L11 PdPt | r²SCAN (remark: metallic, and in good metals electrons carry most of the heat) | electronic contribution to the thermal conductivity at 300 K (Wiedemann–Franz law): 75 W/(m K) | ratio of bulk modulus to shear modulus: 3.88 | compressional wave velocity: 4.32 km s⁻¹ | shear-wave speed c_s: 1.89 km s⁻¹ | Debye velocity: 2.13 km s⁻¹ | Debye temperature: 257 K | κ_min: 0.74 W/(m K)
BaPd2Sb2 in I4/mmm | r²SCAN+rVV10 | number of 5p electrons per barium atom in filled states: 6.0 | occupied Ba 5p band center relative to the Fermi level: -13.48 eV | number of 4d electrons per palladium atom in filled states: 9.4 | occupied Pd 4d band center relative to the Fermi level: -3.01 eV | number of 5s electrons per antimony atom in filled states: 1.7 | occupied Sb 5s band center relative to the Fermi level: -9.52 eV
Mo2CoB2 in P4/mbm | r²SCAN | formation enthalpy: -0.38 eV/atom
LiNpSb2O8 in Cmmm | r²SCAN | n-type DOS effective mass: 1.5 mₑ | conduction-band effective DOS at 300 K: 4.7e+19 cm⁻³ | separation between the lowest conduction band and the next one of the same spin: 0.34 eV | energy distance to the bottom of the conduction band of opposite spin: 0.37 eV | hole mass: 4.5 mₑ | valence band DOS mass: 2.7 mₑ
YFeGa2 in Cmmm | r²SCAN | average QTAIM atomic volume of Y: 16.5 Å^3 | average QTAIM atomic volume of Fe: 16.2 Å^3 | average QTAIM atomic volume of Ga: 21.0 Å^3
Sr3NiIrO6 in R-3c | r²SCAN+U | magnetic moment at the Ni site: 1.66 μB | magnetic moment at the Ir site: -0.45 μB; vs experimental value: ordered moment = 1.5 μB (rhombohedral chain structure (K4CdCl6-type), for Ni, 2 K, neutron powder diffraction), ordered moment = 0.5 μB (rhombohedral chain structure (K4CdCl6-type), for Ir, 2 K, neutron powder diffraction)
Hf2Ir5GaB2 in P4/mbm | r²SCAN | formation enthalpy: -0.83 eV/atom
Ta5Cr4Rh in P4/mmm | r²SCAN | Ta 5d projected DOS at the Fermi level (states/eV per Ta atom): 0.32 | Cr 3d projected DOS at the Fermi level (states/eV per Cr atom): 0.71 | Rh 4d projected DOS at the Fermi level (states/eV per Rh atom): 0.42
Gd2Ir2Be in Immm | r²SCAN | interband imaginary permittivity ε″ at 3 eV: 16 | interband imaginary permittivity ε″ at 5 eV: 8.0
BaCa(OH)2Cl2 in P3m1 | r²SCAN+SOC | r2SCAN-calculated gap including spin-orbit effects: 5.48 eV
TaW2Mo5 in I4/mmm | r²SCAN | bare conduction-electron plasma energy E_p: 7.52 eV | energy of the lowest-lying plasmon: 15.43 eV | localised surface plasmon Q factor (−ε_1/ε_2) for 633 nm light: 0.03 | solar absorptance at zero transmittance: 36 % | visible light transmittance of a 10 nm film: 17 % | width of the hyperbolic region: 0.00 eV
La5MgAg4 in P4/mmm | r²SCAN | bulk modulus: 49 GPa
ScCrRu4Ga2 in P4/mmm | r²SCAN | electric field gradient V_zz at Sc: -0.32 ×10²¹ V/m² | Sc-site field-gradient asymmetry parameter: 0.00 | Sc quadrupolar coupling magnitude: 1.68 MHz | highest zero-field quadrupole resonance frequency of the Sc nuclei: 0.359 MHz | electric field gradient V_zz at Cr: -0.09 ×10²¹ V/m² | Cr-site field-gradient asymmetry parameter: 0.00
C16H15CdClN2O2S in P-1 | r²SCAN+rVV10 shifted to the HSE06 gap | refractive index at 589 nm in a direction 43° from the b axis: 1.64 | n at 589 nm along the indicatrix axis 21° from the crystallographic c axis: 1.94 | RI at 589 nm (vibration direction 43° from a): 2.43
Ba2TiSeS3 in Immm | r²SCAN+rVV10 | elastic tensor component C44: 23.9 GPa | elastic tensor component C55: 22.9 GPa | elastic tensor component C66: 30.0 GPa
YTe2 in P4/nmm | r²SCAN+rVV10 | avg. Im ε_inter for λ from 800 to 2500 nm: 1.9